First-principles data

At the DFT (PBEsol) level, Cu₃Mg₂W (space group P4/mmm) (in the Mg₂WRh₃ lattice) shows a density of states N(E) averaged over approximately EF ± 0.2 eV of 0.414 states/eV per atom, a direction-averaged Drude plasma frequency of 5.884 eV, an in-plane Drude plasma frequency of 6.533 eV, a ħω_p,c of 4.303 eV, an orientation-averaged ρλ product of 10.09 10⁻¹⁶ Ω m² and a resistivity–mean free path product in the basal plane of 8.648 10⁻¹⁶ Ω m².

At the HSE06 hybrid DFT level, Hf₃Si₂ (space group P4/mbm) (+0.5% biaxial strain parallel to (001)) shows a density of states N(E) averaged over approximately EF ± 0.2 eV of 0.490 states/eV per atom, a strain energy Es of 0.897 meV/atom and a half-trace of the in-plane stress tensor (compression negative) of 1.525 GPa.

At the DFT (PBEsol) level, Ag₂Au₂SbSn (space group I4mm) shows a density of states N(E) averaged over approximately EF ± 0.2 eV of 0.357 states/eV per atom, a Hill shear modulus of 24.49 GPa, a Hill-averaged Young's modulus of 68.04 GPa, a single-crystal elastic constant C11 of 126.2 GPa, a single-crystal elastic constant C12 of 87.91 GPa and a single-crystal elastic constant C13 of 92.16 GPa.

At the DFT (PBEsol) level, Ga5N2P2As (space group R3m) shows a density of states N(E) averaged over approximately EF ± 0.2 eV of 0.058 states/eV per atom.

According to PBEsol+SOC, B2 MnPd ([110]–[001] shear strain: +3.6%) (remark: not the ground state) has a density of states N(E) averaged over approximately EF ± 0.2 eV of 0.580 states/eV per atom, a largest local magnetic moment (spin contribution) of 3.915 μ_B and a largest magnitude of the atomic orbital moment μL of 0.027 μ_B. Experiment gives unstrained MnPd (P4/mmm) an ordered moment of 4.4 μB (for Mn, neutron diffraction).

At the vdW-DF-cx level, IrAg2CuAl4 (space group P3m1) (-0.8% uniaxial strain along [11-20]) shows a density of states N(E) averaged over approximately EF ± 0.2 eV of 0.233 states/eV per atom.

At the optB88-vdW level, Ir5Cd (space group P4/mmm) (on the lattice of Pt5Cd) shows a density of states N(E) averaged over approximately EF ± 0.2 eV of 1.112 states/eV per atom.

At the BEEF-vdW level, AlMgPt₂ (space group P4/mmm) shows a density of states N(E) averaged over approximately EF ± 0.2 eV of 0.364 states/eV per atom.

According to DFT (PBEsol), Mo3C (space group Immm) has a density of states N(E) averaged over approximately EF ± 0.2 eV of 0.715 states/eV per atom, a mean Fermi speed of 4.395 10⁵ m/s, a direction-averaged Drude plasma frequency of 5.867 eV and an orientation-averaged ρλ product of 7.469 10⁻¹⁶ Ω m².

At the AM05 level, CNNbTi (space group P-3m1) (in the TiMoCN lattice) shows a density of states N(E) averaged over approximately EF ± 0.2 eV of 0.406 states/eV per atom.

At the HSE06 hybrid DFT level, CHfN₂Nb₂ (space group I4mm) shows a density of states N(E) averaged over approximately EF ± 0.2 eV of 0.241 states/eV per atom.

According to DFT (PBEsol), hcp Ru (space group P6₃/mmc) has a density of states N(E) averaged over approximately EF ± 0.2 eV of 0.765 states/eV per atom, a mean Fermi speed of 6.988 10⁵ m/s, a Hill shear modulus of 214.6 GPa, a Hill-averaged Young's modulus of 534.8 GPa, a single-crystal elastic constant C11 of 628.6 GPa and a single-crystal elastic constant C12 of 209.9 GPa. In the lab, it shows a shear modulus of 190.9 GPa (single crystal, 295 K), a Young's modulus of 432 GPa (hcp), a C11 of 563 GPa (hcp, 300 K) and a C12 of 187.4 GPa (hexagonal, single crystal, 293 K, ultrasonic).

At the DFT-LDA level, AuZn₄ (space group I4/mmm) shows a density of states N(E) averaged over approximately EF ± 0.2 eV of 0.246 states/eV per atom.

At the r2SCAN meta-GGA level, NiSn₂ (space group Fm-3m) shows a density of states N(E) averaged over approximately EF ± 0.2 eV of 0.371 states/eV per atom, a mean Fermi speed of 8.619 10⁵ m/s, a direction-averaged Drude plasma frequency of 6.270 eV and an orientation-averaged ρλ product of 11.93 10⁻¹⁶ Ω m².

At the SCAN level, SnVZr (space group P4/nmm) (in the ZrTiSn lattice) shows a density of states N(E) averaged over approximately EF ± 0.2 eV of 0.603 states/eV per atom.

According to HISS, Zr4GeSi (space group I422) (-4.5% biaxial strain in the (100) plane) has a density of states N(E) averaged over approximately EF ± 0.2 eV of 0.307 states/eV per atom, a strain energy Es of 79.54 meV/atom and a half-trace of the in-plane stress tensor (compression negative) of -15.74 GPa.